First-principles data

[rVV10] B6N5P in R32: volume = 10.5 Å³/atom
[r2SCAN meta-GGA] IrLaGe in I4_1md, ε_[001] = -0.8%, uniaxial: volume = 22.7 Å³/atom
[r2SCAN+rVV10] RuO4 in C2/c: volume = 14.1 Å³/atom
[MACE-MPA-0 (machine-learned potential)] Ga2HgSr2O6 in R-3m: volume = 17.2 Å³/atom
[PET-OMat-S (machine-learned potential)] CrTiN2 in P3m1, ε_[0001] = +0.75%, uniaxial: volume = 11.5 Å³/atom
[GGA-PBE] Zr3V2HgPb3 in P63/mcm: volume = 21.3 Å³/atom
[r2SCAN+D4] GaP in R-3m, +2% biaxial strain in the (11-20) plane: volume = 20.7 Å³/atom [measured: unstrained GaP (F-43m): volume = 20.24 Å³/atom (diffraction)]
[GGA-PBE] PdIrSi2 in Pmm2: volume = 14.1 Å³/atom
[GGA-PBEsol] ZrPbO2Se in P4/mmm: volume = 18.6 Å³/atom
[Stillinger-Weber (force field)] ordered Cd0.75Zn0.25S0.25Se0.75 in Pm, +1.6% (001) biaxial strain: volume = 26.2 Å³/atom
[GGA-PBE] ZrTi2Sr3O9 in P4/mmm: volume = 13.0 Å³/atom
[GGA-PBEsol] HfTiGe2 in Pmmn: volume = 16.9 Å³/atom
[GGA-PBE] Ru, -1% (0001) biaxial strain: volume = 13.6 Å³/atom [measured: unstrained Ru (P63/mmc): volume = 13.55 Å³/atom (diffraction)]
[CHGNet 0.3.0 (machine-learned potential)] ZrN in P6_3/mmc, -1% (0001) biaxial strain: volume = 12.1 Å³/atom [measured: unstrained ZrN (Fm-3m): volume = 11.99 Å³/atom (diffraction)]
[GGA-PBE] ZrTiGe2 in P-6m2: volume = 19.1 Å³/atom
[MACE-MPA-0 (machine-learned potential)] ZnCoTe2 in R3m, ε_[1-100] = -3%, uniaxial: volume = 26.3 Å³/atom